DFT results

r²SCAN predicts that the Cu8Sn4Sr3 (21-30) surface (P63mc, No. 186) (remark: perhaps lowered by a distortion) has a surface energy of 0.94 J m⁻².
r²SCAN gives N48NiW7Zr24 (Cm, No. 8) an incompressibility of 189 GPa.
r²SCAN predicts that the rhodium monosilicide (001) surface (P21/c, No. 14) has a surface energy of 1.66 J m⁻².
r²SCAN predicts that a neutral N vacancy in Ti8C4N3 (C2/m) has a total magnetic moment change ΔM upon vacancy formation of 0.00 μ_B.
r²SCAN gives HfSiSe (P4/nmm) a net magnetization of 0.00 μ_B/atom.
r²SCAN predicts that SrMgP3O2N5 (P21/c) has a net magnetization of 0.00 μ_B/atom.
r²SCAN predicts that the Mo5Ta2 (11-23) surface (R-3m, No. 166) has an electron work function of 4.09 eV.
the study of a defect (r2SCAN, along one configuration coordinate) predicts that Ti substituting for vanadium (Ti_V) in zircon-type lanthanum orthovanadate has a FWHM of the defect emission band at 300 K of 0.64 eV and a Huang–Rhys parameter S of the defect center of 17.8.
r2SCAN+rVV10 predicts that the (110) surface of moganite (SiO2) (C2/c) has a surface energy of 1.82 J m⁻². In experiments on SiO2 (amorphous), the mean surface energy is 0.259 J/m² (296 K, heat of solution).
r²SCAN predicts that the LaLi3Pd2 (10-11) surface (P6/mmm, No. 191) has a surface energy of 0.82 J m⁻².
r2SCAN+rVV10 gives scandium trichloride (R-3, No. 148) (NM calculation) an enthalpy of formation of -2.51 eV/atom. In the lab, ScCl3 (R-3) shows a formation enthalpy of -944.8 kJ/mol, or -2.448 eV/atom (298.15 K).
r²SCAN predicts that calcium scandium oxide (Pnma, No. 62) has a formation energy of a surface O vacancy of 6.66 eV.
r²SCAN predicts that Na3UTe4 (P2/c) has a net magnetization of 0.00 μ_B/atom.
r2SCANh predicts that Mg2O5W (Cmcm, No. 63) has a net magnetization of 0.00 μ_B/atom.
r²SCAN predicts that a neutral missing O atom (v_O) in lanthanum(III) tungstate (Pbcn, No. 60) has a total magnetic moment change ΔM upon vacancy formation of 0.00 μ_B.
r²SCAN gives Ge3Nb3V2 (P63/mcm, No. 193) an enthalpy of formation of -0.50 eV/atom.
r²SCAN gives the LaMg2P3Zn (10-10) surface (P63/mmc, No. 194) an ionization potential (IP) of 4.53 eV.
r²SCAN gives Mn5Si3-type pentatitanium trisilicide a density of 4.38 g/cm³, an energy above the lowest-energy combination of other phases of -37 meV atom⁻¹, a crystal binding energy relative to isolated atoms of 5.48 eV/atom and a N(EF) of 0.49 per eV per atom. In experiments on it, the density is 4.32 g/cm³ (hexagonal, theoretical density).
r2SCAN+rVV10 gives BaGa2Se4 (Fddd, No. 70) an enthalpy of formation of -1.27 eV/atom.
r²SCAN gives the CdMg2O6W (10-17) surface (R3, No. 146) a surface energy of 1.00 J m⁻².
r²SCAN predicts that Al4Mo (Cm, No. 8) (remark: metallic, and in good metals electrons carry most of the heat) has a Debye-averaged speed of sound of 4.79 km/s, a longitudinal sound velocity along the fastest direction of 8.01 km/s, a speed of the slowest acoustic mode in its slowest direction of 3.76 km/s, a Zac (polycrystalline) of 31.1 MRayl and a Cahill's glass limit of the phonon thermal conductivity at 300 K of 1.15 W/mK.
r²SCAN gives Cr4Si5Zr2 (Ibam, No. 72) (NM calculation) an atomic volume of 13.6 Å³ per atom. Measurements on Cr4Si5Zr2 (Ibam) find a volume of 13.99 Å³/atom (diffraction).
HSE06 predicts that Ag2CdS3SeSn (Cm, No. 8) has a calculated Eg^dir of 1.13 eV and a calculated band gap in the presence of spin-orbit coupling of 1.12 eV.
r2SCAN+rVV10 gives the (001) surface of LaI3 (Cmcm) a surface energy of 0.21 J m⁻².
r²SCAN predicts that LaSn2 (Cmmm, No. 65) has an enthalpy of formation of -0.71 eV/atom.
r2SCAN+rVV10 gives tetrapotassium cadmium hexachloride (R-3c, No. 167) an enthalpy of formation of -2.08 eV/atom.
r²SCAN gives the Al5HfTi2 (116) surface (I4/mmm, No. 139) a surface energy of 1.86 J m⁻².
r²SCAN gives monoclinic thulium(III) carbodiimide an atomic volume of 12.2 Å³ per atom.
r²SCAN predicts that EuNiSi3 (I4mm) has an atomic volume of 16.3 Å³ per atom.
the study of doping limits (r2SCAN+rVV10, against HSE06's band edges) predicts that dipotassium trisulfide (Cmc21, No. 36) has an EC − EF at the n-type doping limit of 0.50 eV and a Fermi-level limit for hole doping, measured upward from the top of the valence band of -0.37 eV.
LDA predicts that BHf3N2 (Immm, No. 71) has a modulus of elasticity in shear of 184 GPa and an E-modulus of 446 GPa.
r²SCAN gives SnGe7 (P-43m) a modulus of elasticity in shear of 48 GPa and an E-modulus of 116 GPa.